Calculated properties

Within r2SCAN, Sr₉La₆Al₆Re₄O₃₅ in Immm, no. 71 is found to have a bulk modulus K of 172 GPa.
Within r²SCAN+rVV10, BaAgSb in I4₁md, no. 109 is found to have a bulk modulus K of 47 GPa.
Within r2SCAN, Sc7HfO4N4 in Cmmm is found to have a bulk modulus K of 207 GPa.
Within r2SCAN, ordered Fe₂Ge₀.₅Si₀.₅ in P3m1, no. 156 is found to have a bulk modulus K of 163 GPa.
Within r2SCAN, KSrGeNbO₆ in F4̄3m, no. 216 is found to have a bulk modulus K of 195 GPa.
CrTi₂Te₂ in I4/mmm, no. 139 was studied in r2SCAN, where its bulk modulus K equals 30 GPa.
Within r2SCAN, AsSe₂ in P2₁, no. 4 is found to have a bulk modulus K of 11 GPa.
In experiments on CaCO3 (R-3c), the bulk modulus is 67 GPa (powder, synchrotron X-ray diffraction to 1.75 GPa). Within r2SCAN, CaCO3 in P63/mmc is found to have a bulk modulus K of 81 GPa.
Experiment gives MgF2 (P42/mnm) a bulk modulus of 99.6 GPa (rutile, isothermal, converted from adiabatic, ultrasonic). rutile MgF2 in P42/mnm was studied in r2SCAN, where its bulk modulus K equals 105 GPa.
Within r2SCAN, kesterite copper zinc germanium sulfide in I4̄, no. 82 is found to have a bulk modulus K of 83 GPa.
MgFe₂Ir₄Al in P4mm, no. 99 was studied in r2SCAN, where its bulk modulus K equals 220 GPa.
Experimentally, CuInSe2 (I-42d) has a bulk modulus of 72 GPa (X-ray diffraction in a diamond anvil cell). alpha-copper indium diselenide was studied in r²SCAN+rVV10, where its bulk modulus K equals 65 GPa.
Within r²SCAN+U, NaMn₂O₃ in P3̄1m, no. 162 is found to have a bulk modulus K of 106 GPa.
ScZrTiFe₆ in I4̄m2, no. 119 was studied in r2SCAN, where its bulk modulus K equals 134 GPa.
Within r2SCAN, Be₃SiB₂ in P3₁, no. 144 is found to have a bulk modulus K of 163 GPa.
Within r²SCAN+rVV10, Zr₅O₂N₄I₄ in P3̄m1, no. 164 is found to have a bulk modulus K of 58 GPa.
Within r2SCAN, Ba₆AuScHf₄O₁₈ in Immm, no. 71 is found to have a bulk modulus K of 158 GPa.
chalcopyrite BeCN₂ in I4̄2d, no. 122 was studied in r²SCAN+rVV10, where its bulk modulus K equals 335 GPa.
Within r2SCAN, VRu₃ in Pm3̄m, no. 221 is found to have a bulk modulus K of 301 GPa.
Ca3LaAs3 in P213 was studied in r2SCAN, where its bulk modulus K equals 51 GPa.
Co2B6O9ClF2(NO3) in P3 was studied in r²SCAN+U+rVV10, where its bulk modulus K equals 68 GPa.
MgVN₂ in R3̄m, no. 166 was studied in PBEsol, where its bulk modulus K equals 223 GPa.
Within r²SCAN+rVV10, TlTaS3 in Pnma is found to have a bulk modulus K of 40 GPa.
Mn₃RuSi in P2₁2₁2₁, no. 19 was studied in r2SCAN, where its bulk modulus K equals 140 GPa.